MACE-MPA-0 (machine-learned potential) gives monoclinic HfWO₄ (No. 7) a cell volume per atom of 12 Å^3/atom.
LDA (VWN) predicts that tetragonal Cu₂Cd₂N (No. 123) has a calculated bandgap of 0.0 eV.
SevenNet-0 (machine-learned potential) gives tetragonal W₂Nb (No. 139) a formation energy from the elements of -0.2 eV/atom.
PET-MAD-S 1.6 (machine-learned potential) gives Si2GeSn (P-4m2) (-0.5% biaxial strain in the (110) plane) (remark: without LO-TO splitting) an ω_max(Γ) of 379 1/cm.
PBEsol predicts that Pb3Si (R3m) has a cell volume per atom of 35 Å^3/atom.
When In0.5Al0.5P (zincblende random alloy, F-43m) is measured, the smallest direct gap is 2.6 eV (film, low-temperature optical absorption). GW (G0W0@PBEsol) predicts that CuPt-ordered InAlP₂ ((0001) in-plane biaxial strain of -4.5%) has a calculated min. direct gap of 1.901 eV.
r2SCAN+rVV10 gives NbW2MoS8 (P-6m2) a formation energy from the elements of -1.1 eV/atom.
PW91+U predicts that cubic BaTiO3 (Pm-3m) (-0.5% uniaxial strain along [110]) (remark: doubtful) has a direction-averaged hole mass m_h (harmonic mean) of 1.143 m₀.
Experiment gives SrC2 (C2/c) a volume of 19.25 Å³/atom (diffraction). MACE-MPA-0 (machine-learned potential) predicts that SrC₂-II (No. 15) has a cell volume per atom of 19 Å^3/atom.
As measured, SiO2 (amorphous) has an electron mass of 0.5 m_e (film, tunnelling effective mass, thermally grown thin oxide, Fowler-Nordheim tunnelling). PBEsol predicts that alpha-quartz SiO2 (P3221) (+1.5% biaxial strain in the (11-20) plane, other dimensions held) has a m_e* of 0.51 m₀.
When LiNbO3 (R3c) is measured, the smallest direct gap is 4.0 eV (single crystal, 298 K, direct transition). GW (G0W0@LDA) predicts that tetragonal LiNbO₃ (No. 99) has a calculated min. direct gap of 4.449 eV.
PET-OMat-S (machine-learned potential) gives trirutile ZnTa₂O₆ (under uniaxial strain of -2.4% in the [110] direction, other dimensions fixed) an E_strained − E_unstrained of 7.918 meV atom⁻¹ and a uniaxial stress (+ tensile, − compressive) of -9.198 GPa.
PBE+SOC predicts that MoSeTe (P63mc) has a m_e* of 0.50 m₀.
PBE predicts that rhombohedral Co₂Te₃ (No. 148) has a cell volume per atom of 21 Å^3/atom.
When FeRh (Pm-3m) is measured, a = 2.986 Å (CsCl type, furnace cooled from 1000 C). PBEsol predicts that B2 FeRh (Pm-3m) has a cell parameter a of 2.975 angstrom, a ρ of 10.01 g cm⁻³ and a mean nearest-neighbour (NN) spacing of 2.576 angstrom.
In experiments on unstrained InGaO3 (β-Ga2O3 type, C2/m), the band gap is 3.3 eV (approximate). RPBE gives InGaO3 (R-3) (+3.6% biaxial strain in the (0001) plane) a calculated min. direct gap of 1.205 eV.